DFT results

In3O4F (C2/m)
functional: an optimally tuned hybrid with spin-orbit coupling
theoretical band gap: 2.83 eV

Re₃B (Cmcm, #63), without spin polarization
functional: DFT-r2SCAN
theoretical band gap: 0.00 eV
measured: Re3B (Cmcm): band gap 0 eV (a metal, no gap)

LiHoO₂ (I4₁/amd, #141)
functional: DFT-HSE06
remark: 4f levels left out
theoretical band gap: 5.87 eV

Cu₂MgTiO₄ (C2/c, #15)
functional: DFT-r2SCAN
theoretical band gap: 1.57 eV